Simulation summary

- SnPt2WS8 in Cm: rVV10 (remark: doubtful: the average over energy may be far from the value at the Fermi level itself, and can even change the other way) electronic DOS in a window of about ±0.4 eV centered on the Fermi energy 0.275 states/eV per atom
- WReSe3Te, sheet: r2SCAN electronic DOS in a window of about ±0.2 eV centered on the Fermi energy 0.418 states/eV per atom
- Ge5SiN8 in I-4: PET-OMat-S (machine-learned potential) (remark: without LO-TO splitting) top zone-centre optical mode 841 cm⁻¹
- Sn3SiGe4 in P-43m, -2.4% biaxial strain in the (001) plane: optB88-vdW electronic DOS in a window of about ±0.2 eV centered on the Fermi energy 0.017 states/eV per atom
- cubic trilithium bismuthide, +2.4% biaxial strain parallel to (001), zero out-of-plane strain: PBEsol mean NN distance 2.924 Å, minimum first-shell distance around Li 2.924 Å, maximum first-shell bond length around lithium 2.924 Å
- orthorhombic TiGeSi₂O₈ in No. 71, +2% biaxial strain parallel to (100), zero out-of-plane strain: rigid-ion Morse (force field) E_strain 12.65 meV per atom, average in-plane stress (tensile positive) 10.33 GPa
- orthorhombic Ta₅NbC₆ in No. 47, (001) in-plane biaxial strain of -1.5%: PBE calculated band gap 0.0 eV
- rhombohedral InGaSbAs in No. 160: r2SCAN formation enthalpy -0.2 eV/atom
- tetragonal NaMgSb in No. 129: PET-OMat-S (machine-learned potential) volume 28 Å³/atom; vs measured: volume 27.57 Å³/atom (diffraction)
- monoclinic GeSi₂O₆ in No. 5, +1.5% [100]/[010] shear strain: PBE mean NN distance 1.645 Å, minimum first-shell distance around Si 1.627 Å, maximum first-shell bond length around silicon 1.637 Å
- CdI2-type hafnium(IV) selenide, (0001) in-plane biaxial strain of -3%: rev-vdW-DF2 E_strain 21.52 meV per atom, average in-plane stress (tensile positive) -4.727 GPa
- monoclinic Sr₄ScNbSe₈ in No. 12: PBE volume 29 Å³/atom
- MgCd2Zn2Te5 in Imm2, +2% biaxial strain in the (001) plane, other dimensions held: PBEsol average electron effective mass 0.08 m0
- trigonal InGaPAs in No. 156: PBE formation enthalpy -0.3 eV/atom
- trigonal GaAl₂ in No. 164, (0001) in-plane biaxial strain of +2.4%: LDA (remark: doubtful: the k-mesh, or the interpolation on it, may be too coarse) volume 16 Å³/atom
- orthorhombic CsO₃Cl in No. 31, (100) in-plane biaxial strain of +4.5%: MS2 (remark: doubtful) directionally averaged hole effective mass (harmonic mean) 8.359 m0
- BaVO3 in Pm-3m: PBE bulk modulus B_0 149 GPa
- C40 CrSi2 in P6222, +2% uniaxial strain along [0001]: PBEsol lowest optical phonon frequency at Γ (imaginary shown as negative) 203.9 cm⁻¹
- tetragonal SrAl₂ZrO₆ in No. 121: r2SCAN density ρ 5.386 g/cm3, mean NN distance 1.978 Å, lattice constant a 5.204 Å, unit cell dimension c 7.487 Å, mean bond length between the Zr site and its 4 nearest neighbours 2.128 Å
- rhombohedral KInS₂ in No. 166, (0001) in-plane biaxial strain of +1.5%: PBEsol volume 24 Å³/atom; vs measured: unstrained KInS2 (C2/c): volume 27.91 Å³/atom (diffraction)
- tetragonal TaWCo₆ in No. 123: PBEsol (remark: without LO-TO splitting) top zone-centre optical mode 281 cm⁻¹
- GeSi3 in R-3m: GFN1-xTB (tight binding) (remark: without LO-TO splitting) top zone-centre optical mode 505 cm⁻¹; vs measured: Si0.75Ge0.25 (diamond-type random alloy, Fd-3m): highest zone-centre phonon 502 cm⁻¹ (film, 300 K, Raman scattering)
- monoclinic WTi₃Si₄ in No. 6, at a pressure of 7.5 GPa: rVV10 volume 14 Å³/atom
- rhombohedral ordered RuGe₀.₂₅Si₀.₇₅ in No. 146, at the lattice parameters of Ni₄GeSi₃: LDA mean NN distance 2.317 Å, mean bond length between the Ru site and its 13 nearest neighbours 2.564 Å
- zinc-blende BP in F-43m, -1% uniaxial strain along [111]: PBE+D3(BJ) static dielectric constant κ 9; vs measured: unstrained BP (zincblende, F-43m): static permittivity 11 (300 K)
- monoclinic Mg₁₀TlIn in No. 5: PBE volume 23 Å³/atom
- PdNiB2 in Pmn21: PET-OMat-S (machine-learned potential) volume 9 Å³/atom
- monoclinic Cd₂SnSiN₄ in No. 7, +1.5% [010]/[001] shear strain: PBE calculated smallest valence-to-conduction band gap at the same k-point 0.603 eV
- tetragonal MnFeCo₆ in No. 123, (110) in-plane biaxial strain of -0.8%: SevenNet-0 (machine-learned potential) volume 11 Å³/atom
- orthorhombic Re₂FeCu in No. 25: PBE formation enthalpy 0.2 eV/atom
- tetragonal YGaAl₂N₄ in No. 111, +0.5% uniaxial deformation along [001]: PBEsol volume 12 Å³/atom
- Sb2Te3 in R-3m, -2% biaxial strain in the (0001) plane: PBE+D3(BJ) E_strain 5.834 meV per atom, average in-plane stress (tensile positive) -1.453 GPa